DFT results

According to r²SCAN+rVV10, C24H24CuN6O14S2 [P-1] has a cell volume per atom of 9.9 Å3/atom.

According to DFT-r2SCAN, orthorhombic PuAc₂LiS₅ [Cmc2₁] has a cell volume per atom of 24.4 Å3/atom.

According to DFT-r2SCAN, monoclinic AmCaBaSbO₆ [C2/c] has a cell volume per atom of 14.8 Å3/atom.

At the DFT-r2SCAN level, orthorhombic Sn₂VZr₈ [Immm] shows a cell volume per atom of 22.1 Å3/atom.

At the DFT-r2SCAN level, hexagonal ordered Mg₀.₇Zn₀.₃ [P6₃mc] shows a cell volume per atom of 20.2 Å3/atom.

At the DFT-r2SCAN level, cubic NbEuBa₂O₆ [Fm-3m] shows a cell volume per atom of 15.6 Å3/atom.

At the DFT-r2SCAN level, tetragonal TcBa₂O₄ [I4/mmm] shows a cell volume per atom of 15.5 Å3/atom.

At the r²SCAN+U level, orthorhombic Cr₂O₃F [Imma] shows a cell volume per atom of 10.0 Å3/atom.

At the DFT-r2SCAN level, monoclinic Pd₂Ni₂Zr₂HfAs₄ [Pm] shows a cell volume per atom of 17.2 Å3/atom.

At the r²SCAN+U+rVV10 level, monoclinic FeCuKCl₅ [C2/c] shows a cell volume per atom of 24.4 Å3/atom.

According to DFT-r2SCAN, rhombohedral Nb₆LuTlCl₁₈ [R3] has a cell volume per atom of 24.7 Å3/atom.

At the r²SCAN+rVV10 level, orthorhombic CaNaK₂Br₅ [Cmc2₁] shows a cell volume per atom of 32.0 Å3/atom.

Measurements on C6H8CdI2N4 (C2/c) find a volume of 14.04 Å³/atom (296 K, diffraction). According to r²SCAN+rVV10, monoclinic C₆H₈CdI₂N₄ [C2/c] has a cell volume per atom of 13.4 Å3/atom.

According to DFT-r2SCAN, monoclinic Ga₂PdMg₂ [C2/m] has a cell volume per atom of 18.3 Å3/atom.

According to r²SCAN+rVV10, triclinic C₁₅H₁₈ClNO₂ [P-1] has a cell volume per atom of 8.8 Å3/atom.

According to DFT-r2SCAN, tetragonal Ga₂Au₂Y [P4/nmm] has a cell volume per atom of 19.6 Å3/atom.

According to DFT-r2SCAN, tetragonal CuPd₉Ta₂ [P4/mmm] has a cell volume per atom of 14.9 Å3/atom.

According to r²SCAN+rVV10, monoclinic InScCsTe₃ [P2₁/m] has a cell volume per atom of 36.7 Å3/atom.

At the DFT-r2SCAN level, HfZr3Au2 [P4mm] shows a cell volume per atom of 20.9 Å3/atom.

At the DFT-r2SCAN level, Y2Si [Cmcm] shows a cell volume per atom of 26.1 Å3/atom.

At the DFT-r2SCAN level, V3MnGa [C2/m] shows a cell volume per atom of 13.7 Å3/atom.

Measurements on C8H20Cl2CoN4O4 (P-1) find a volume of 10.23 Å³/atom (150 K, diffraction). According to r²SCAN+rVV10, triclinic C₈H₂₀Cl₂CoN₄O₄ [P-1] has a cell volume per atom of 9.6 Å3/atom.

According to r²SCAN+rVV10, C2H8Cl2N4O2Zn [P-1] has a cell volume per atom of 10.9 Å3/atom.

At the DFT-r2SCAN level, double perovskite IrMgLa₂O₆ shows a cell volume per atom of 12.4 Å3/atom.